First-principles data

PET-OMat-S+D3(BJ) (machine-learned potential) run on ScSbO₄ (Cmmm), [010] axis strained uniaxially by +1.6% finished: mean atomic volume = 12.2 Å^3/atom
HSE06 run on CrRu2Pb (R-3m) finished: mean atomic volume = 15.4 Å^3/atom
SOGGA run on trichromium silicide (Cr₃Si) (Pm3̄n) finished: mean atomic volume = 11.1 Å^3/atom [experiment: volume 11.81 Å³/atom (diffraction)]
PBEsol run on Y₁₀PN (P2/m) finished: mean atomic volume = 27.7 Å^3/atom
r²SCAN run on γ-molybdenum monocarbide (P6̄m2) finished: mean atomic volume = 10.4 Å^3/atom
PBEsol run on Mo₃RhPt₂ (P4/mmm) finished: mean atomic volume = 14.7 Å^3/atom
HSE06 run on TiTaMnNi (F4̄3m), (001) in-plane biaxial strain of -1% finished: mean atomic volume = 13.6 Å^3/atom
PBEsol run on Sn₂GeSi (P3m1), (112̄0) in-plane biaxial strain of +0.75% finished: mean atomic volume = 27.8 Å^3/atom
vdW-DF-cx run on ReRh₂ (Cmcm), at a pressure of 7.5 GPa finished: mean atomic volume = 13.5 Å^3/atom
PBEsol run on ZrNb₃C₃ (R3m), at a pressure of 1.5 GPa finished: mean atomic volume = 12.6 Å^3/atom
r2SCAN+rVV10 run on InGa₃PSb₃ (P3m1), [11̄00] axis strained uniaxially by -2% finished: mean atomic volume = 27.5 Å^3/atom
WC run on NbMoSi₄ (P4/mmm) finished: mean atomic volume = 14.0 Å^3/atom
N12 run on Zr₂GeSiO₈ (I4̄) finished: mean atomic volume = 9.9 Å^3/atom
rev-vdW-DF2 run on Ti2Sn3S4Se6 (P3m1) finished: mean atomic volume = 23.8 Å^3/atom
PBEsol run on Pb₃CdTe₃S (Pmmm) finished: mean atomic volume = 30.0 Å^3/atom
PBEsol run on FeO2 (P42nm), -0.8% uniaxial strain along [100] finished: mean atomic volume = 8.6 Å^3/atom [experiment: unstrained FeO2 (P1): volume 14.21 Å³/atom (diffraction)]
LDA run on MnRh₂Al₃ (P4/mmm), (001) in-plane biaxial strain of -1.5% finished: mean atomic volume = 12.4 Å^3/atom
r²SCAN run on AgPS (Pnma), at a pressure of 1.5 GPa finished: mean atomic volume = 20.3 Å^3/atom
HSE06 run on HfZr₂VN₄ (P6̄m2) finished: mean atomic volume = 10.9 Å^3/atom
r²SCAN run on Cr₂InB₂ (Cmmm) finished: mean atomic volume = 10.7 Å^3/atom
HISS run on In₄BSb₅ (R3m) finished: mean atomic volume = 31.1 Å^3/atom
PET-OMat-S+D3(BJ) (machine-learned potential) run on KLiSe (P4/nmm), at 1.5 GPa finished: mean atomic volume = 22.2 Å^3/atom [experiment: KLiSe (P4/nmm) at ambient pressure: volume 24.62 Å³/atom (diffraction)]
r²SCAN run on anti-NiAs-type rhodium monoboride finished: mean atomic volume = 10.1 Å^3/atom
r2SCAN+rVV10 run on RuNiCuAl₃ (P4mm) finished: mean atomic volume = 12.6 Å^3/atom
PBEsol run on strontium zinc oxide (SrZnO₂) (R3̄m), at a pressure of 12 GPa finished: mean atomic volume = 15.9 Å^3/atom [experiment: SrZnO2 (Pnma) at ambient pressure: volume 13.90 Å³/atom (diffraction)]
LDA run on CaRhSi₅ (P4/mmm) finished: mean atomic volume = 16.1 Å^3/atom
HSE06 run on NiAs-type niobium monosulfide finished: mean atomic volume = 15.2 Å^3/atom [experiment: volume 15.42 Å³/atom (diffraction)]
PBEsol+D3(BJ) run on Bi₂Sb₂SSeTe₄ (Cm) finished: mean atomic volume = 28.8 Å^3/atom
LDA run on Ag3AuCu2Sn2 (Amm2) finished: mean atomic volume = 16.4 Å^3/atom
HSEsol run on PbGe₄S₂Se₃ (R3m) finished: mean atomic volume = 22.3 Å^3/atom
r²SCAN run on chalcopyrite copper aluminum diselenide (I4̄2d) finished: mean atomic volume = 21.6 Å^3/atom [experiment: volume 21.54 Å³/atom (diffraction)]
PET-OMat-S (machine-learned potential) run on MnCrB₂ (Amm2) finished: mean atomic volume = 8.3 Å^3/atom